First-principles data

Within HSE06, BaCa (P63/mmc) (remark: doubtful: it includes the strain energy of another functional's geometry) is found to have an E_f of 0.06 eV/atom.

MgHf2Ir3 (P4/mmm) was studied in HSE06, where its calculated band gap equals 0.00 eV.

Within r2SCAN, Sc5Co4Ni (P4/mmm) (uniaxial strain ∥ [100]: +2.4%, transverse dimensions constant) is found to have a density of states within about 0.2 eV of the Fermi energy of 0.395 states/eV per atom, a spin polarisation of the electronic states near the Fermi level of 25.16 %, a highest spin moment of any atom of 1.178 μB, a total energy per atom referenced to zero strain of 5.359 meV/atom and a uniaxial stress (tension positive) of 4.538 GPa.

Within PBEsol, HgCd3STe3 (Amm2) is found to have a frequency of the lowest Γ-point optical mode (negative values denote imaginary frequencies) of 21.55 cm-1.

Within MS2, SrMg2ZnGa (I4mm) is found to have an E_f of -0.22 eV/atom.

YZn3 (Pm-3m) was studied in PET-OMAD-S (machine-learned potential), where its E_f equals -0.19 eV/atom. Measurements on YZn3 (Pnma) find a formation enthalpy of -158.2 kJ/mol (powder, 298 K, zinc vapour pressure by dew point).

Within rVV10, beta-gallium monosulfide (+2.4% shear, axes [1-100] and [0001]) is found to have a frequency of the lowest Γ-point optical mode (negative values denote imaginary frequencies) of 22.27 cm-1.

Y3PdZn2 (P4/mmm) was studied in r²SCAN+SOC, where its density of states within about 0.2 eV of the Fermi energy equals 0.627 states/eV per atom.

Within r2SCAN, TiCu2Ga (P4/mmm) is found to have an E_f of -0.17 eV/atom.

Within r2SCAN, MnHfF6 (R-3) is found to have a calculated band gap of 3.97 eV.

Within rVV10, As5P3 (P3m1) (+1% uniaxial strain along [11-20]) is found to have an average volume per atom of 24.3 Å³/atom.

Within r2SCAN, InAl4P3Sb2 (R3m) (remark: without LO-TO splitting) is found to have a top zone-centre optical mode of 452 cm-1.

Within HSE06, KHS (R3m) is found to have a calculated band gap of 4.39 eV.

Rb2AgSb (Cmcm) was studied in PBEsol, where its VRH shear modulus G equals 7.79 GPa, its Hill-averaged Young's modulus equals 20.33 GPa, its polycrystalline Poisson's ratio ν (Hill average) equals 0.304, its longitudinal acoustic velocity (polycrystalline average) equals 2.466 km s⁻¹, its transverse sound velocity vt of the polycrystalline aggregate equals 1.308 km s⁻¹ and its Debye temperature from elastic constants equals 131.2 K.

VRuAuZn (F-43m) was studied in optB88-vdW, where its total magnetic moment per atom equals 0.36 μB/atom.

GeSc2SeTe3 (R3m) was studied in rVV10, where its density of states within about 0.2 eV of the Fermi energy equals 0.177 states/eV per atom.

Within r²SCAN+SOC, YCrSi (P4/nmm) (remark: not the ground state; doubtful) is found to have a calculated band gap of 0.00 eV.

Within LDA, Ti2Pd2Zn2InAl (P-4m2) is found to have a density of states within about 0.2 eV of the Fermi energy of 0.498 states/eV per atom.

Within GFN1-xTB (tight binding), B5N3PAs (Imm2) (+4.5% biaxial strain in the (100) plane) is found to have a total energy per atom referenced to zero strain of 61.70 meV/atom and an average of the two in-plane principal stresses (tension taken as positive) of 23.98 GPa.

Within r²SCAN+rVV10, PbMgCd2TeSSe2 (P1) (remark: doubtful) is found to have a hole effective mass (harmonic mean over directions) of 0.729 m_e.

ZrNbMo (Imma) was studied in OFR2, where its density of states within about 0.2 eV of the Fermi energy equals 1.072 states/eV per atom.

RuAsP (Pmn21) (biaxial ε∥ = +1%, (001) plane) was studied in TPSS, where its calculated Eg^dir equals 0.885 eV.

Y4AsP2Se (P2/m) (biaxial ε∥ = -1.5%, (001) plane) was studied in PBEsol, where its average volume per atom equals 22.3 Å³/atom.

Within HISS, AuSn2Bi3 (Cc) is found to have a density of states within about 0.4 eV of the Fermi energy of 0.139 states/eV per atom.

Mg2Rh (C2/c) was studied in r²SCAN+SOC, where its E_f equals -0.34 eV/atom.

Within AM05, Mg2SiGeP4 (I-4) is found to have a calculated Eg^dir of 1.458 eV.

Within PBEsol, HfPd2P2 (P-3m1) is found to have an elastic constant C33 of 216.7 GPa, an elastic constant C44 of 70.46 GPa, a direction-averaged ωp of 5.877 eV, an ab-plane unscreened plasma frequency of 5.729 eV, a c-axis Drude plasma frequency of 6.163 eV and a ⟨ρλ⟩ (orientational average) of 8.784 10⁻¹⁶ Ω m².

Within r2SCAN, RuPt3 (Pmmm) is found to have an E_f of 0.01 eV/atom.

In5GaS8 (I-4) (-1% [110] uniaxial strain) was studied in PET-OMAD-S (machine-learned potential), where its total energy per atom referenced to zero strain equals 0.425 meV/atom and its uniaxial stress (tension positive) equals -0.592 GPa.

Al2PSb (Cm) (same cell size and shape as Ga2PSb) was studied in HSE06, where its calculated band gap equals 1.40 eV.

Within HSE06, K4OI2 (I4/mmm) is found to have a calculated Eg^dir of 2.536 eV.

Within SCAN+rVV10, Al2Sn2Si2O11 (P-1) is found to have a hole effective mass (harmonic mean over directions) of 3.252 m_e.